DFT results

formula, symmetry, case, method, result, experimental value
Na3ScV2O8, Pnnm, -, r2SCAN, E_f -2.72 eV per atom, -
SiTeS, P2_1/c, start: r²SCAN, G0W0@r2SCAN, "lowest direct r2SCAN+G0W0 bandgap 2.89 eV; energy difference between the lowest direct and fundamental quasiparticle gaps (G₀W₀, r²SCAN starting point) 0.08 eV", -
LiZn2BS4, Pmc2_1, -, r2SCAN, electron band mass 0.52 m_e, -
Cs2In2SiSe6, I4/mcm, -, r2SCAN+rVV10, theoretical density 4.47 g/cc; formation energy with respect to competing phases 3 meV/atom; atomisation energy per atom 3.51 eV per atom, -
Y3NiSb3, P4/nmm, -, r2SCAN, elastic shear modulus 40 GPa; elastic modulus 101 GPa, -
orthorhombic perovskite lutetium cobaltite, -, -, r2SCAN, V/N 9.9 Å3/atom, volume = 10.01 Å³/atom (diffraction)
ZrNiSi, Pnma, interstitial He, r2SCAN, binding energy of a single interstitial He atom -3.17 eV; V(host + one He atom) − V(host) 5.5 Å³; He-induced change in net cell magnetic moment (one atom added) 0.00 μB, -
LiInSe2, Pna21, -, r2SCAN+rVV10, elastic shear modulus 14 GPa; elastic modulus 38 GPa, -